Simulation summary

1. TiIrCuAl₅ (space group P3m1, No. 156): PET-OMat-S (machine-learned potential) GH 54.56 GPa, aggregate Young's modulus Y (VRH) 142.2 GPa, elastic tensor component C11 193.9 GPa, elastic tensor component C12 88.99 GPa, elastic tensor component C13 78.35 GPa, elastic tensor component C33 205.2 GPa
2. Au₂CuZn (space group P4/mmm, No. 123): GAM near-Fermi-level density of states (DOS, window half-width ≈ 0.2 eV) 0.280 states/eV per atom
3. MnFe2Sn (space group P4/mmm): OFR2 magnetic moment per atom 0.30 μB per atom [measured: MnFe2Sn (P63/mmc): saturation moment per atom 1.468 μB (polycrystal, 10 K)]
4. palmierite-type Ba3Nb2O8 (space group R-3m), at 3 GPa: DFT-HSE06 mean atomic volume 16.8 A^3/atom [measured: Ba3Nb2O8 (R-3m) at ambient pressure: volume 17.29 Å³/atom (diffraction)]
5. Ta₃Pd (space group Cmmm, No. 65): MN12-L calculated E_gap 0.00 eV
6. Ca₂Ni₄AgSn₃ (space group P-4m2, No. 115): DFT-HSE06 near-Fermi-level density of states (DOS, window half-width ≈ 0.2 eV) 0.436 states/eV per atom
7. ZrCoSi (space group Pnma), +3% biaxial strain in the (100) plane: rVV10 near-Fermi-level density of states (DOS, window half-width ≈ 0.4 eV) 0.758 states/eV per atom
8. Sr₃Al₃Ge₂TaO₁₄ (space group P321, No. 150): SCAN (remark: doubtful: it includes the strain energy of another functional's geometry) E_form -3.05 eV per atom
9. CaLu₂O₄ (space group Fd-3m, No. 227): DFT-PBEsol conduction-band effective mass 0.39 m_e
10. SnCdS₂ (space group P-3m1, No. 164): PET-OMat-S (machine-learned potential) bulk modulus K 61 GPa
11. scheelite-type zirconium silicate: DFT-HSE06 conduction-band effective mass 3.68 m_e
12. Y₄Au₃Zn (space group P4/mmm, No. 123), biaxially strained by -1% in the (001) plane: DFT-r2SCAN (001) out-of-plane strain 0.968 %
13. iron(III) sulfide (space group R-3c, No. 167): PBEsol+DMFT largest long-lived d-shell local moment in the paramagnetic state 0.318 μ_B, maximum instantaneous local moment of a d shell 1.665 μ_B, quasiparticle mass enhancement 1.438
14. S (space group C2221): HSEsol calculated minimum direct band gap 2.766 eV, reciprocal of the direction-averaged inverse hole effective mass 1.063 m_e
15. Lu2S3 (space group Pnma): r²SCAN+D3(BJ) conduction-band effective mass 0.42 m_e
16. Pb₃S₂Te (space group C2/m, No. 12), ordered, space group C2/m: DFT-r2SCAN (remark: doubtful) conduction-band effective mass 0.17 m_e
17. C₇H₈O₂Te (space group P-1, No. 2): rVV10 GH 5.59 GPa, aggregate Young's modulus Y (VRH) 14.62 GPa, Voigt-Reuss-Hill Poisson ratio ν_VRH 0.307
18. Hf₂VGe₂ (space group P4/mbm, No. 127): optB88-vdW (remark: doubtful: it includes the strain energy of another functional's geometry) E_form -0.51 eV per atom
19. magnesium sesquicarbide (space group Pnnm, No. 58): DFT-r2SCAN conduction-band effective mass 0.46 m_e
20. AgCd₂AlSe₄ (space group Cm, No. 8): DFT-HSE06 shortest center-to-vertex distance in the Cd coordination polyhedron 2.577 Å, largest Cd–ligand distance in the first coordination shell 2.760 Å
21. Ta₂RuGe₂ (space group P4/mbm, No. 127), using the Hf₂RuGe₂ cell parameters: PBEsol+DMFT largest long-lived d-shell local moment in the paramagnetic state 0.053 μ_B, maximum instantaneous local moment of a d shell 1.489 μ_B, quasiparticle mass enhancement 1.032
22. Hf₃GaC (space group Cmcm, No. 63): PET-OMat-S (machine-learned potential) mean atomic volume 17.1 A^3/atom
23. NiIn₅ (space group I4/mcm, No. 140): DFT (LDA) (remark: doubtful: it includes the strain energy of another functional's geometry) E − E(Pmma) 15.11 meV per atom
24. Ca₂MgSO₆ (space group Fm-3m, No. 225): SevenNet-0 (machine-learned potential) GH 74.40 GPa, aggregate Young's modulus Y (VRH) 193.2 GPa, elastic tensor component C11 248.6 GPa, elastic tensor component C12 115.4 GPa, elastic tensor component C44 80.09 GPa, Voigt-Reuss-Hill Poisson ratio ν_VRH 0.298